DFT results

Compound & Symmetry & Case & Functional & Remark & Result & measured \\
\hline
Yb$_{2}$SO & P4/mmm & (001)-plane biaxial strain: +1% & GGA-PBEsol & 4f levels left out & E$_{strain}$ 2.385 meV/atom; ⟨σ$_{∥}$⟩ (tension positive) 2.206 GPa & - \\
Fe2SbPSe6 & - & sheet & GGA-PBE & - & mean NN distance 2.353 Å; vertical distance between the top and bottom atoms 3.371 Å; lattice parameter along the a axis 6.329 Å; mean distance d$_{avg}$ of the 6 nearest atoms from the Fe site 2.430 Å & - \\
orthorhombic PtSi & Pnma & - & GGA-PBEsol & - & volume 15 Å3/atom & volume 14.95 Å³/atom (diffraction) \\
Sn2WMoS8 & Pmm2 & -4.5% biaxial strain in the (100) plane, other dimensions held & rVV10 & - & mean NN distance 2.459 Å; min. Sn–1NN distance 2.646 Å; largest Sn–ligand distance in the first coordination shell 2.712 Å & - \\
Cd$_{2}$P$_{2}$O$_{7}$ & C2/m & under 3 GPa pressure & GGA-PBE & - & m$_{e}$* 0.41 m_e & - \\
Sc2BiAlO6 & R3 & - & SevenNet-l3i5 (machine-learned potential) & - & lowest optical phonon frequency at Γ (imaginary shown as negative) 127.0 cm-1 & - \\
B31 NiSi & - & ε = +2.4% along [001], all other strain components zero & GGA-PBE & without LO-TO splitting & ω$_{max}$(Γ) 387 cm-1 & NiSi (Pnma): highest zone-centre phonon 398 cm⁻¹ (film, Raman scattering at room temperature) \\
Ta$_{4}$WVC$_{6}$ & P3m1 & (0001)-plane biaxial strain: -1.2% & PET-MAD-S 1.6 (machine-learned potential) & - & volume 10 Å3/atom & - \\
γ-Fe & - & - & PW91 & not the ground state & DOS within ~0.2 eV of E$_{F}$ 1.466 states/eV per atom; average band velocity magnitude at E$_{F}$ 3.765 10⁵ m/s; spin polarization near E$_{F}$ 13.79 %; largest on-site spin moment 1.040 μB & ordered moment 0.7 μB (γ (fcc), for Fe, approximate, metastable γ-Fe at low temperature) \\
greenockite (CdS) & - & - & r²SCAN & without LO-TO splitting & ω$_{max}$(Γ) 295 cm-1 & CdS (F-43m): highest zone-centre phonon 246 cm⁻¹ (film, 4.1 nm, 100 K, in situ resonant Raman) \\
WGe$_{2}$ & I4/mmm & (100)-plane biaxial strain: +0.5% & GGA-PBEsol & - & cell parameter along the c axis 8.237 Å; density ρ 12.12 g cm⁻³; mean NN distance 2.684 Å; min. W–1NN distance 2.696 Å; largest W–ligand distance in the first coordination shell 2.779 Å; ε$_{⊥}$ (normal to the (100) plane) -0.331 % & WGe2 (β, C11b MoSi2-type, I4/mmm): a = 3.32, c = 8.192 Å (high-pressure synthesised phase); unstrained WGe2 (MoSi2 type, I4/mmm): density 12.1 g/cm³ (X-ray density, Ge-rich limit of homogeneity range, X-ray powder diffraction) \\
HfNb3Si4 & Pm & -1.2% uniaxial strain along [100] & GGA-PBE & - & lattice parameter along the a axis 5.039 Å; b 3.781 Å; cell parameter along the c axis 6.658 Å; density ρ 7.456 g cm⁻³; mean NN distance 2.523 Å; min. Hf–1NN distance 2.626 Å & - \\